DFT results

MACE-MPA-0 (machine-learned potential) run on ordered InP0.25As0.75 (I-42m, #121) finished: Voigt–Reuss–Hill shear modulus = 22.97 GPa, aggregate Young's modulus Y (VRH) = 60.80 GPa, stiffness matrix element C11 = 75.27 GPa, stiffness matrix element C12 = 48.72 GPa, stiffness matrix element C13 = 48.66 GPa, stiffness matrix element C33 = 74.75 GPa
PBE+U run on Zn2CrP2O9 (C2) finished: net magnetic moment μ = 0.14 μ_B/atom
PBEsol run on AlGaNSb (Pmm2, #25) finished: D(E) averaged from about 0.2 eV below to about 0.2 eV above EF = 0.309 states/eV per atom, mean Fermi speed = 7.316 10⁵ m/s
PBE run on Al2Ta5C3 (R-3m, #166), at a pressure of 8 GPa finished: cell volume per atom = 13.4 Å3/atom
LAK run on zirconium(III) nitride (ZrN) (P63/mmc, #194), initially NiAs-type finished: theoretical VBM–CBM gap = 0.00 eV [lab value: ZrN (NaCl type, Fm-3m): band gap = 0 eV (a metal, no gap)]
HSE03 run on ordered SnS0.5Se0.5, free-standing 2D crystal finished: ionization energy = 4.65 eV
WC run on PdMn (R-3m, #166) (remark: not the ground state) finished: D(E) averaged from about 0.2 eV below to about 0.2 eV above EF = 0.717 states/eV per atom, mean Fermi speed = 4.943 10⁵ m/s, spin polarization around the Fermi energy = -55.86 %, largest on-site spin moment = 3.866 μ_B [lab value: PdMn (P4/mmm): ordered moment = 4.4 μB (for Mn, neutron diffraction)]
MACE-MPA-0 (machine-learned potential) run on PtPd3Ge4 (Pm), -1% biaxial strain in the (001) plane finished: cell volume per atom = 16.4 Å3/atom
PBEsol run on Ta2W3Ge5Si5 (Cm) finished: D(E) averaged from about 0.4 eV below to about 0.4 eV above EF = 0.248 states/eV per atom
PET-MAD-S 1.6 (machine-learned potential) run on Ca4PBiO (I4mm, #107), (100) in-plane biaxial strain of +1% (remark: without LO-TO splitting) finished: highest-frequency Γ mode without LO–TO splitting = 391 cm⁻¹
PBE+U run on Gd3Ge2Si3 (P-62c) finished: largest on-site spin moment = 6.930 μ_B
r2SCAN run on Ni2NbZr (Pm, #6), uniaxial [010] strain of -2.4% finished: cell volume per atom = 15.4 Å3/atom
HSEsol run on ordered Sn0.5Ge0.5O, free-standing 2D crystal, -1.2% uniaxial strain along the shortest lattice vector finished: ionization energy = 6.17 eV
LAK run on Ta2NbHf2C5 (Imm2, #44) finished: formation energy per atom = -0.83 eV/atom
MACE-MPA-0 (machine-learned potential) run on NiAs-type nickel monotelluride (P63/mmc, #194) finished: cell volume per atom = 18.7 Å3/atom [lab value: volume = 18.15 Å³/atom (diffraction)]
vdW-DF-cx run on Hf3SrBa2O9 (Pmm2, #25) finished: electron band mass = 0.46 mₑ
PBEsol run on VTaN2 (P-6, #174) finished: D(E) averaged from about 0.4 eV below to about 0.4 eV above EF = 0.234 states/eV per atom
PET-OMAD-S (machine-learned potential) run on W4Nb (R-3m) (remark: without LO-TO splitting) finished: highest-frequency Γ mode without LO–TO splitting = 230 cm⁻¹
PBE+D3(BJ) run on MoW3S4Se4 (Pmm2, #25), +2% (010) biaxial strain, out-of-plane dimension fixed finished: E(ε) − E(0) = 11.55 meV atom⁻¹, average of the two in-plane principal stresses (tension taken as positive) = 4.933 GPa
r2SCAN run on VTiNb2O8 (Cm, #8), (001) in-plane biaxial strain of -0.8% finished: D(E) averaged from about 0.4 eV below to about 0.4 eV above EF = 0.220 states/eV per atom, spin polarization around the Fermi energy = 51.73 %, largest on-site spin moment = 1.339 μ_B
HSE06@PBE run on ordered AlP0.5Sb0.5 (R3m, #160), (0001) in-plane biaxial strain of -1% finished: theoretical VBM–CBM gap = 0.99 eV
PBE run on NbTaS5 (Cmcm, #63) finished: formation energy per atom = -0.52 eV/atom
PBEsol run on In3Pb (Cmmm) finished: bulk modulus B0 = 45 GPa
LDA run on ordered In0.5Al0.5Sb (P3m1, #156), uniaxial [11-20] strain of -1% finished: electron band mass = 0.06 mₑ
r2SCAN run on MnV3O4F4 (Ama2, #40) finished: largest on-site spin moment = 4.080 μ_B
r2SCAN run on ScGaAl2O6 (R3) finished: theoretical minimum vertical band gap = 4.896 eV
r2SCAN run on La5Sn3 (P63/mcm) finished: cell volume per atom = 34.7 Å3/atom
PBE run on ReWO6 (P4/mmm, #123), (001) in-plane biaxial strain of +0.75% finished: lattice strain Δd/d0 of the (001) planes = -0.110 %
PBEsol run on HgMg2S2Se (P3m1, #156), keeping the Cd2HgS2Se lattice finished: mean nearest-neighbor separation = 2.551 angstrom, mean Mg-site bond distance (CN = 4) = 2.543 angstrom
rev-vdW-DF2 run on NbSnTe4 (P-6m2, #187), at a pressure of 4 GPa finished: cell volume per atom = 26.4 Å3/atom
PBE run on NbZrCN (R3m, #160), uniaxial [11-20] strain of +3% finished: D(E) averaged from about 0.2 eV below to about 0.2 eV above EF = 0.337 states/eV per atom, mean Fermi speed = 6.610 10⁵ m/s
PBEsol run on wurtzite lithium chloride finished: bulk modulus B0 = 26 GPa [lab value: LiCl (rocksalt, Fm-3m): bulk modulus = 29.8 GPa (293 K)]